First-principles data

Formula  Space group  Theory  Result  measured
Ba5Ta4O15  P-3m1  vdW-DF-cx  a 5.775 Å; lattice parameter c 11.767 Å  a = 5.79, c = 11.75 Å (Ba5Ta4O15 type)
CdSb-type ZnAs  -  BEEF-vdW  a 5.848 Å; b 7.365 Å; lattice parameter c 7.694 Å  a = 5.679, b = 7.277, c = 7.559 Å (powder, X-ray diffraction, on the paper's own axes)
orthorhombic Na2Ga2GeS6  Fdd2  optB88-vdW  a 12.690 Å; b 22.707 Å; lattice parameter c 7.242 Å  a = 12.405, b = 22.73, c = 7.274 Å (single crystal, 293 K, single-crystal X-ray diffraction, on the paper's own axes)
gallium nitride (GaN)  -  r²SCANh  a 3.176 Å; lattice parameter c 5.168 Å  a = 3.19, c = 5.19 Å (hexagonal)
chalcanthite (CuSO4·5H2O)  -  BEEF-vdW  a 6.085 Å; b 6.141 Å; lattice parameter c 11.197 Å; angle between the b and c axes 78.90 °; ∠(a, c) 82.09 °; angle between the a and b axes 73.84 °  a = 5.968, b = 6.096, c = 10.637 Å (single crystal, 100 K, single-crystal X-ray diffraction, on the paper's own axes)
orthorhombic CsNbB2O6  Pmn21  r²SCAN+rVV10  a 7.555 Å; b 3.962 Å; lattice parameter c 9.680 Å  a = 7.527, b = 3.988, c = 9.717 Å (diffraction, on the paper's own axes)
orthorhombic NaBaP3O9  P212121  vdW-DF-cx  a 5.769 Å; b 11.073 Å; lattice parameter c 12.326 Å  a = 5.785, b = 11.055, c = 12.278 Å (diffraction, on the paper's own axes)
GaF3  R-3c  DFT (PBEsol)  a 4.996 Å; lattice parameter c 13.131 Å  a = 5.012, c = 12.99 Å (293 K, diffraction)
cubic V3Si  -  DFT (PBEsol)  a 4.651 Å  a = 4.71 Å
monoclinic gallium bromide (GaBr3)  P21/c  DFT (PBEsol)  a 8.983 Å; b 5.785 Å; lattice parameter c 11.041 Å; ∠(a, c) 107.65 °  -
Bi2Fe4O9  Pbam  DFT (PBEsol)  a 7.911 Å; b 8.434 Å; lattice parameter c 5.928 Å  a = 7.94, b = 8.44, c = 6.01 Å (diffraction, on the paper's own axes)
U3Si  I4/mcm  DFT (r2SCAN)  a 5.979 Å; lattice parameter c 8.536 Å  a = 6.033, c = 8.691 Å (tetragonal, X-ray diffraction)
hexagonal chromium gallium carbide (Cr2GaC)  P63/mmc  PBE+D3  a 2.843 Å; lattice parameter c 12.415 Å  a = 2.884, c = 12.605 Å (powder XRD)
Ba2V4Te3O18  C2/c  DFT (LDA)  a 19.579 Å; b 5.421 Å; lattice parameter c 14.468 Å; ∠(a, c) 99.06 °  -
cubic ScNi intermetallic  Pm-3m  revPBE  a 3.193 Å  a = 3.171 Å (diffraction)
kesterite-type Cu2ZnGeS4  -  RPBE  a 5.430 Å; lattice parameter c 10.767 Å  a = 5.342, c = 10.51 Å (X-ray diffraction)
hexagonal TaFe2 intermetallic  P63/mmc  PBE+D3  a 4.719 Å; lattice parameter c 7.784 Å  a = 4.8, c = 7.84 Å (MgZn2 type (C14))
rutile CrO2  P42/mnm  rev-vdW-DF2  a 4.418 Å; lattice parameter c 2.910 Å  a = 4.41 Å
orthorhombic perovskite NdScO3  -  DFT (r2SCAN)  a 5.794 Å; b 8.018 Å  a = 5.777, b = 8.007, c = 5.581 Å (diffraction, on the paper's own axes)
scacchite (MnCl2)  R-3m  LAK  a 3.741 Å; lattice parameter c 17.454 Å  a = 3.686 Å (CdCl2 type)
monoclinic CuF2  P21/c  optB86b-vdW  a 3.350 Å; b 4.573 Å; lattice parameter c 5.339 Å; ∠(a, c) 120.38 °  a = 3.294, b = 4.568, c = 5.358 Å (4.2 K, neutron powder diffraction, on the paper's own axes)
orthorhombic PtSi  -  PBE0  a 5.620 Å; b 3.569 Å; lattice parameter c 5.954 Å  a = 5.61, b = 3.6, c = 5.95 Å (powder, X-ray diffraction, on the paper's own axes)
Tl2Te3  Cc  r²SCAN+D4  a 12.134 Å; b 6.793 Å; lattice parameter c 10.377 Å; ∠(a, c) 122.25 °  -
haydeeite (Cu3Mg(OH)6Cl2)  -  SCAN  a 6.206 Å; lattice parameter c 5.760 Å  a = 6.273, c = 5.747 Å (293 K, diffraction)
orthorhombic barium samarium indium selenide (Ba2SmInSe5)  Cmc21  DFT (LDA)  a 4.233 Å; b 18.455 Å; lattice parameter c 12.998 Å  a = 4.287, b = 18.805, c = 13.25 Å (153 K, diffraction, on the paper's own axes)
SrGa2S4  Fddd  r²SCAN-L  a 12.272 Å; b 20.570 Å; lattice parameter c 20.969 Å  a = 12.222, b = 20.501, c = 20.843 Å (orthorhombic layered, single crystal, 293 K, Fddd setting, single-crystal XRD, on the paper's own axes)
D-type Er2S3  -  PBE0  a 10.077 Å; b 3.980 Å; lattice parameter c 17.465 Å; ∠(a, c) 98.65 °  -
β-Na2S2  P63/mmc  DFT (r2SCAN)  a 4.445 Å; lattice parameter c 10.195 Å  a = 4.494, c = 10.228 Å (β, Li2O2 type, X-ray diffraction)
beryllonite (NaBePO4)  P21/c  DFT (PBEsol)  a 8.145 Å; b 7.819 Å; lattice parameter c 16.373 Å; ∠(a, c) 119.76 °  -
hexagonal PrNi5 intermetallic  P6/mmm  r²SCAN+rVV10  a 4.923 Å; lattice parameter c 3.914 Å  a = 4.957, c = 3.976 Å (CaCu5 type)
beta-brass (CuZn)  Pm-3m  HSE06+D3  a 2.896 Å  a = 2.94 Å (β', B2, phase below 450 °C)
Bi2CdS4  C2/m  hybrid DFT (HSE06)  a 13.188 Å; b 3.980 Å; lattice parameter c 15.021 Å; ∠(a, c) 115.16 °  a = 13.12, b = 3.986, c = 14.623 Å (single crystal, 296.2 K, single-crystal X-ray diffraction, on the paper's own axes)